Ca2LaFeO6 (R-3) was studied in HSE06 (remark: not the ground state), where its calculated maximum gap around the Fermi energy equals 2.351 eV, its calculated gap between the highest occupied and lowest unoccupied levels equals 2.351 eV and its maximum local spin moment equals 2.867 Bohr magnetons.

Within SevenNet-l3i5 (machine-learned potential), a neutral Ir-on-In antisite (12-fold site) in Sc2IrPtIn4 (Amm2) (24-atom cell, from the pure elements) is found to have a defect formation energy of 0.10 eV.

Cr3Mn4 (#139) was studied in MEAM (force field), where its bulk modulus equals 152 GPa.

The (1 0 0) facet of Cd3Hg2Te5 (#44) (9.2 Å film) was studied in HSE06, where its VBM depth below vacuum equals 5.60 eV.

The (1 0 0) facet of Ti2MoAl3 (#65) (4.1 Å film) was studied in PET-OMat-S (machine-learned potential), where its surface energy equals 1.50 J/m².

Within PBEsol, the (1 0 0) facet of Ni5O8 (#12) (13.5 Å film) (remark: not the ground state) is found to have a surface energy of 0.61 J/m².

Within LDA, the point defect V_In (q = 0) (next to 1 In and 3 Se) in In2GaSe3 (#12) (36-atom cell) is found to have a total spin magnetic moment of the cell of 1 Bohr magnetons and a maximum local spin moment of 0.488 Bohr magnetons.

The point defect Tl_Ga in MgGa2SnAs4 (#121) (1 in 8) was studied in PET-OMat-S (machine-learned potential), where its substitution energy equals 0.92 eV.

Within r2SCAN+D3(BJ), Bi2Sb3GaTe9 (Cm) is found to have a formation enthalpy of -0.18 eV atom⁻¹.

The (100) surface of CaZrIr2Al (I-4m2) (8.4 Å film) was studied in PBEsol, where its electronic density of states near the Fermi level (within about 0.2 eV) equals 0.537 states/eV per atom.

Within PBEsol, the point defect Co_Au (site 4 of 4) in Au9CuIn2 (#123) (1 in 18) is found to have a substitution energy of 0.79 eV.

Within SevenNet-l3i5 (machine-learned potential), Zn7S2Te5 (R3m) is found to have a formation enthalpy of -0.52 eV atom⁻¹.

The (100) surface of Ag2CuSnSe4 (I-4) (11.7 Å film) was studied in r²SCAN, where its surface energy equals 0.50 J/m².

Within PBEsol, the (0001) facet of YBiO3 (#148) (9.8 Å film) is found to have a VBM depth below vacuum of 6.25 eV.

In the lab, ZnTe (F-43m) shows a band gap of 2.26 eV (bulk). zinc telluride (ZnTe) (#59) was studied in BEEF-vdW, where its calculated energy band gap equals 1.02 eV.

The (10-10) facet of Ti6Bi2P (#189) (6.3 Å film) was studied in PBEsol+DMFT, where its largest long-lived d-shell local moment in the paramagnetic state equals 0.480 Bohr magnetons, its max. instantaneous d moment equals 1.726 Bohr magnetons and its ratio of the quasiparticle effective mass to the band mass equals 1.405.

Ba3Au2In7 (R-3m) was studied in r²SCAN, where its formation enthalpy equals -0.55 eV atom⁻¹.

Measurements on TiCo2Sn (Fm-3m) find an ordered moment of 1.03 μB (for Co, Moment per Co). TiCo2Sn (#123) was studied in PBEsol, where its electronic density of states near the Fermi level (within about 0.2 eV) equals 0.770 states/eV per atom, its average electron speed at the Fermi level equals 1.956 10⁵ m/s, its spin polarization near the Fermi level equals -29.21 % and its maximum local spin moment equals 0.740 Bohr magnetons.

The point defect V_Pd (q = 0) (site 1 of 3) in Ba2MgPd4Sb3 (#115) (40-atom cell, from the pure elements) was studied in HSE06 (remark: doubtful: it includes the strain energy of another functional's geometry), where its defect formation energy equals 1.50 eV.

Within r2SCAN+SOC, the point defect S_Cl in Fr2TaCl6 (#225) (1 in 24) is found to have a substitution energy of 0.24 eV.

Experimentally, FeGe2 (I4/mcm) has an ordered moment of 1 μB (for Fe, 4.2 K, approximate). FeGe2 (I4/mcm) was studied in r²SCAN, where its electronic density of states near the Fermi level (within about 0.4 eV) equals 0.400 states/eV per atom, its spin polarization near the Fermi level equals -5.70 % and its maximum local spin moment equals 2.007 Bohr magnetons.

Within TASK, the (010) surface of K2PbSeTe (P21/m) (13.5 Å film) is found to have a VBM depth below vacuum of 3.96 eV.

Within vdW-DF2, P substituting for Te in Ag2SnSe2Te (Cm) (1 in 6) is found to have a calculated gap between the highest occupied and lowest unoccupied levels of 0.000 eV.

The point defect Mn_Ru in Ba2MgRuO6 (#225) (1 in 4) was studied in r²SCAN (remark: not the ground state), where its substitution energy equals -0.66 eV.